Calculated properties

[PBE] rock-salt TaC (space group Fm-3m), at 5 GPa: density of states within about 0.2 eV of the Fermi level = 0.316 states/eV per atom, mean Fermi velocity = 9.597 10⁵ m/s, Drude plasma energy (mean over directions) = 8.274 eV, resistivity times mean free path, ρλ (mean over directions) = 6.979 10⁻¹⁶ Ω m² [experiment: TaC (Fm-3m) at ambient pressure: plasma energy = 7.9 eV (fit to optical phase data)]
[WC] rock-salt AgF (space group Fm-3m), +1.5% biaxial strain in the (001) plane (remark: doubtful): density of states within about 0.2 eV of the Fermi level = 0.183 states/eV per atom
[optB86b-vdW] SiTi (space group I-4m2): density of states within about 0.2 eV of the Fermi level = 0.401 states/eV per atom, mean Fermi velocity = 3.999 10⁵ m/s
[r2SCAN+rVV10] TaVN2 (space group P4/mmm), at 10 GPa: density of states within about 0.2 eV of the Fermi level = 0.672 states/eV per atom, mean Fermi velocity = 5.024 10⁵ m/s
[PBE] Si2CGe (space group P-4m2), +2% biaxial strain in the (001) plane, other dimensions held: density of states within about 0.2 eV of the Fermi level = 0.157 states/eV per atom, energy relative to the unstrained cell = 8.158 meV/atom, mean in-plane stress, positive in tension = 4.183 GPa
[LAK] orthorhombic Ni2PtPd (space group Cmmm), at the lattice parameters of FePtNi2: density of states within about 0.2 eV of the Fermi level = 0.698 states/eV per atom, mean Fermi velocity = 4.188 10⁵ m/s, spin polarisation near the Fermi level = -55.83 %, largest spin moment on one atom = 0.949 μB
[PBE] WVS2Se2, 2D slab: density of states within about 0.2 eV of the Fermi level = 0.582 states/eV per atom
[LDA] tetragonal CrNb2Hf2N5 (space group I4/mmm): density of states within about 0.2 eV of the Fermi level = 0.455 states/eV per atom, spin polarisation near the Fermi level = 9.49 %, largest spin moment on one atom = 2.032 μB
[PBE] cubic HgSb3 (space group Pm-3m): density of states within about 0.2 eV of the Fermi level = 0.706 states/eV per atom
[PBEsol] orthorhombic AgMo (space group Cmmm): density of states within about 0.2 eV of the Fermi level = 0.671 states/eV per atom, mean Fermi velocity = 5.652 10⁵ m/s, shear modulus (Hill average) = 58.02 GPa, Young's modulus (Hill average) = 158.4 GPa, Poisson's ratio (Hill average) = 0.365, longitudinal speed of sound in a polycrystal = 5.040 km/s
[PBE] rhombohedral BiYTeSe (space group R3m): density of states within about 0.2 eV of the Fermi level = 0.502 states/eV per atom, mean Fermi velocity = 4.208 10⁵ m/s
[revPBE] CaF2-type In2Pt: density of states within about 0.2 eV of the Fermi level = 0.400 states/eV per atom, mean Fermi velocity = 10.90 10⁵ m/s
[r2SCAN] Fe3CoPtNi (space group P4mm): density of states within about 0.2 eV of the Fermi level = 0.917 states/eV per atom, spin polarisation near the Fermi level = -70.84 %, largest spin moment on one atom = 3.191 μB
[PBEsol] orthorhombic NiPt2CoFe4 (space group Amm2), sheared by +5.4% between the [001] and [010] axes: density of states within about 0.2 eV of the Fermi level = 1.000 states/eV per atom, spin polarisation near the Fermi level = -48.21 %, largest spin moment on one atom = 2.657 μB, energy relative to the unstrained cell = 7.265 meV/atom, shear stress = 3.411 GPa
[PBEsol] orthorhombic In8AuPd (space group C222): density of states within about 0.2 eV of the Fermi level = 0.441 states/eV per atom
[WC] orthorhombic HfWO4 (space group Cmmm), at 8 gigapascals: density of states within about 0.2 eV of the Fermi level = 0.668 states/eV per atom
[PBEsol] tetragonal Mo2W (space group I4/mmm): density of states within about 0.2 eV of the Fermi level = 0.557 states/eV per atom, mean Fermi velocity = 7.223 10⁵ m/s
[PBEsol] orthorhombic NiCo4Fe5 (space group Cmmm), under biaxial strain of +0.8% in the (001) plane: density of states within about 0.2 eV of the Fermi level = 0.995 states/eV per atom, spin polarisation near the Fermi level = -71.99 %, largest spin moment on one atom = 2.698 μB, energy relative to the unstrained cell = 0.322 meV/atom, mean in-plane stress, positive in tension = 0.848 GPa
[PW91] CSi3 (space group P3m1): density of states within about 0.2 eV of the Fermi level = 0.201 states/eV per atom, mean Fermi velocity = 5.090 10⁵ m/s
[PBEsol] rhombohedral Sn2GaCuO6 (space group R3) (remark: doubtful): density of states within about 0.2 eV of the Fermi level = 0.184 states/eV per atom
[PW91] hexagonal TaIr6GeSi (space group P-6): density of states within about 0.2 eV of the Fermi level = 0.707 states/eV per atom
[PBE] rhombohedral NiRuGe4 (space group R-3m), under biaxial strain of +2% in the (11-20) plane: density of states within about 0.2 eV of the Fermi level = 0.485 states/eV per atom, energy relative to the unstrained cell = 4.548 meV/atom, mean in-plane stress, positive in tension = 2.039 GPa
[PBEsol] tetragonal InTl5Y2 (space group I4/mmm) (remark: doubtful): density of states within about 0.2 eV of the Fermi level = 0.491 states/eV per atom
[PBE] Hf2ZrTiN4 (space group Cm), -0.8% biaxial strain in the (001) plane: density of states within about 0.2 eV of the Fermi level = 0.371 states/eV per atom, energy relative to the unstrained cell = 2.698 meV/atom, mean in-plane stress, positive in tension = -4.389 GPa
[PW91] rocksalt indium monoantimonide, uniaxially strained by +0.5% along [111] (remark: doubtful: the k-mesh, or the interpolation on it, may be too coarse): density of states within about 0.2 eV of the Fermi level = 0.623 states/eV per atom, mean Fermi velocity = 9.944 10⁵ m/s
[PBE] ZrNbMn (space group Imma), -0.8% uniaxial strain along [001]: density of states within about 0.2 eV of the Fermi level = 0.885 states/eV per atom, spin polarisation near the Fermi level = 10.05 %, largest spin moment on one atom = 0.501 μB, energy relative to the unstrained cell = 0.411 meV/atom, uniaxial stress, positive in tension = -0.848 GPa
[WC] orthorhombic CSi7 (space group Amm2), under biaxial strain of +2.4% in the (100) plane: density of states within about 0.2 eV of the Fermi level = 0.087 states/eV per atom
[rev-vdW-DF2] trigonal Si4C3Ge (space group P3m1): density of states within about 0.2 eV of the Fermi level = 0.218 states/eV per atom
[LDA] rhombohedral Nb2Hf2C3N (space group R3m), at the lattice parameters of Hf2Zr2C3N: density of states within about 0.2 eV of the Fermi level = 0.373 states/eV per atom
[r2SCAN] CsCl-type MgRh (space group Pm-3m): density of states within about 0.2 eV of the Fermi level = 0.485 states/eV per atom, shear modulus (Hill average) = 65.87 GPa, Young's modulus (Hill average) = 169.0 GPa, elastic constant C11 = 196.5 GPa, elastic constant C12 = 96.51 GPa, elastic constant C44 = 79.23 GPa
[revPBE] PtAl4 (space group I4/m): density of states within about 0.2 eV of the Fermi level = 0.378 states/eV per atom
[PBEsol] cubic AlCuPtRh (space group F-43m): density of states within about 0.2 eV of the Fermi level = 0.689 states/eV per atom, mean Fermi velocity = 3.998 10⁵ m/s